Benchmark for Ce3GaBr3 (Pm-3m)

Lattice constant a
- calculated, PBE: 6.026 Å
- lab: 6.004 Å (293 K, diffraction)

Volume
- calculated, r2SCAN+rVV10: 31.54 Å³/atom
- calculated, PET-OMat-S (machine-learned potential): 31.74 Å³/atom
- calculated, PBE: 31.26 Å³/atom
- lab: 30.92 Å³/atom (293 K, diffraction)